Simulation summary

With LDA+SOC, we obtain for a sheet of 3R-WS2 (R3m) (4 layers) (remark: doubtful) a conduction band minimum below the vacuum level of 4.32 eV.

With DFT-PBEsol, we obtain for a (001)-oriented surface of monoclinic Li₂CO₃ (11.5 Å thin film) a conduction band minimum below the vacuum level of 1.14 eV.

With r²SCAN+rVV10, we obtain for a (110)-oriented surface of gray tin (Sn) (H-capped slab of thickness 11.7 Å) a conduction band minimum below the vacuum level of 4.28 eV.

With DFT-PBE, we obtain for a (110)-oriented surface of tetragonal YScN₂ (#123) (7.1 Å thin film) a conduction band minimum below the vacuum level of 2.98 eV.

With PBE+D3(BJ), we obtain for a two-dimensional structure of monoclinic In₃Ga₃Se₄Te₂ (#8) (2-layer slab) (remark: doubtful) a conduction band minimum below the vacuum level of 4.16 eV.

With PBEsol+D3, we obtain for a (0001)-oriented surface of β-Si₃N₄ (5.8 Å thin film) a conduction band minimum below the vacuum level of 3.89 eV. As measured, Si3N4 (amorphous) has an electron affinity of 2.1 eV.

With DFT (LDA), we obtain for a two-dimensional structure of orthorhombic AlOCl (#59) (thickness 1 layer) a conduction band minimum below the vacuum level of 2.34 eV.

With DFT-PBE, we obtain for a (001)-oriented surface of tetragonal MgTa₂O₆ (#136) (4.6 Å thin film) a conduction band minimum below the vacuum level of 5.80 eV.

Calculations on a (110)-oriented surface of sphalerite-type CdTe (4.6 Å thin film) with DFT-PBE yield a conduction band minimum below the vacuum level of 3.31 eV. Measurements on CdTe (F-43m) find an electron affinity of 4.28 eV.

With DFT-r2SCAN, we obtain for a (110)-oriented surface of tetragonal ThGeO₄ (#141) (12.8 Å thin film) a conduction band minimum below the vacuum level of 3.16 eV.

Calculations on a (100)-oriented surface of orthorhombic LiC (#71) (7.3 Å thin film) with DFT (LDA) yield a conduction band minimum below the vacuum level of 2.89 eV.

With DFT-PBE, we obtain for a (110)-oriented surface of zinc blende CdO (10.6 Å thin film) a conduction band minimum below the vacuum level of 5.24 eV.

With DFT-PBE, we obtain for a slab model of the (110) surface of InP (approx. thickness 8 Å, N instead of the outermost P) a conduction band minimum below the vacuum level of 4.61 eV.

With LDA+U, we obtain for a two-dimensional structure of rhombohedral ZnBi₂Se₄ (#166) (2-layer slab) a conduction band minimum below the vacuum level of 5.06 eV.

Calculations on the (11-20) surface of ZnSiN2 (R3m) (9.3 Å film) with PW91 yield a conduction band minimum below the vacuum level of 4.08 eV.

Calculations on a (112̄0)-oriented surface of rhombohedral MgInAlO₄ (#160) (6.6 Å thin film) with DFT-r2SCAN yield a conduction band minimum below the vacuum level of 3.62 eV.

Calculations on a sheet of Bi2OS2 with WC yield a conduction band minimum below the vacuum level of 4.23 eV.

With DFT-PBEsol, we obtain for a (100)-oriented surface of tetragonal NaCuSe (#129) (4.0 Å thin film) a conduction band minimum below the vacuum level of 2.71 eV.

With DFT-PBEsol, we obtain for the point defect Se_Te⁰ in a sheet of WSeTe (+1.2% in-plane biaxial strain, 36-atom supercell) (remark: doubtful) a conduction band minimum below the vacuum level of 4.04 eV.

Calculations on a two-dimensional structure of hexagonal BAs (#187) (4-layer slab) with DFT-r2SCAN (remark: doubtful) yield a conduction band minimum below the vacuum level of 4.50 eV.

With DFT-PBE, we obtain for a (0001)-oriented surface of alpha-quartz SiO₂ (7.4 Å thin film) a conduction band minimum below the vacuum level of 4.92 eV. Experimentally, SiO2 (phase not stated) has an electron affinity of 0.9 eV.

With DFT-PBEsol, we obtain for the (010) surface of ZnAsS (Pnma) (7.4 Å film) a conduction band minimum below the vacuum level of 4.34 eV.

Calculations on a sheet of MgCdCl4 (C2/m) (2 layers) with DFT (LDA) (remark: doubtful: the cell isn't fully relaxed) yield a conduction band minimum below the vacuum level of 4.23 eV.

Calculations on a two-dimensional structure of SbI₃ with DFT (LDA) yield a conduction band minimum below the vacuum level of 3.89 eV.

Calculations on a (112̄0)-oriented surface of trigonal HgZnSSe (#156) (6.1 Å thin film) with RPBE yield a conduction band minimum below the vacuum level of 3.79 eV.

With optB88-vdW, we obtain for a (001)-oriented surface of orthorhombic HfO₂ (#61) (10.1 Å thin film) a conduction band minimum below the vacuum level of 3.91 eV. When HfO2 (phase not stated) is measured, the electron affinity is 2.7 eV.

With PBE+D3(BJ), we obtain for a two-dimensional structure of GaSe a conduction band minimum below the vacuum level of 3.80 eV.

With DFT-PBEsol, we obtain for a (112̄0)-oriented surface of rhombohedral In₃GaP₄ (#160) (6.1 Å thin film) a conduction band minimum below the vacuum level of 4.75 eV.

With LAK, we obtain for a two-dimensional structure of rhombohedral ScSbSeTe₂ (#160) (thickness 1 layer) (remark: doubtful) a conduction band minimum below the vacuum level of 3.93 eV.

With vdW-DF-cx, we obtain for a (100)-oriented surface of tetragonal BaLi₂GeS₄ (#121) (16.7 Å thin film) a conduction band minimum below the vacuum level of 3.79 eV.

With DFT-PBE, we obtain for a two-dimensional structure of hexagonal BN (#187) (thickness 1 layer) a conduction band minimum below the vacuum level of 1.15 eV. In the lab, BN (cubic, F-43m) shows an electron affinity of -0.3 eV.

Calculations on the point defect V_Te⁰ in a sheet of GaTe (36 atoms/cell) with DFT-r2SCAN (remark: doubtful) yield a conduction band minimum below the vacuum level of 4.63 eV.